Computed values

1. AlLaSiO5 (C2/c, no. 15): DFT-r2SCAN onset of strong absorption (10 per μm) 5.989 eV, reflectance at 589 nm 9.179 %, refractive index at 589 nm 1.869, extinction coefficient at 589 nm 0.000, refractive index at 193 nm 2.308, extinction coefficient at 193 nm 0.198
2. CeAuGe (P63mc), -2.4% biaxial strain in the (11-20) plane: DFT-PBEsol (remark: doubtful: the average over energy may be far from the value at the Fermi level itself, and can even change the other way) density of states within about 0.2 eV of the Fermi level 2.618 states/eV per atom
3. UIrPb2 (Immm): MS1 density of states within about 0.4 eV of the Fermi level 0.995 states/eV per atom, spin polarisation near the Fermi level 30.00 %, largest spin moment on one atom 2.815 μB
4. AgZn5 (Cmmm): DFT-r2SCAN density of states within about 0.2 eV of the Fermi level 0.276 states/eV per atom
5. Al2Ga2Sc3N7 (R3m, no. 160): DFT-PBEsol hole mass (harmonic mean over directions) 0.588 m_e
6. Zr3O (P6322, no. 182), +1.5% biaxial strain in the (11-20) plane: DFT-r2SCAN volume 18 Å³/atom [experiment: unstrained Zr3O (R-3c): volume = 17.83 Å³/atom (diffraction)]
7. PbH3BrClF (Pnma, no. 62): HSE06+BSE binding energy of the lowest direct exciton 2.692 eV
8. Cd3Be2SSe4 (I-4m2, no. 119), -3% biaxial strain in the (001) plane: DFT-PBEsol calculated band gap 0.8 eV
9. VW3S3Se5 (P3m1, no. 156): rev-vdW-DF2 magnetic moment 0.1 μB/atom
10. CsNaHgBi (R3m): DFT-PBEsol density of states within about 0.2 eV of the Fermi level 0.982 states/eV per atom, mean Fermi velocity 2.216 10⁵ m/s
11. AgCoTi4 (P4/mmm, no. 123): MACE-MPA-0 (machine-learned potential) lowest optical phonon at the zone centre (negative if imaginary) 88.33 cm⁻¹
12. CuRu2Zr3 (P4/mmm, no. 123): DFT-PBEsol density of states within about 0.2 eV of the Fermi level 0.615 states/eV per atom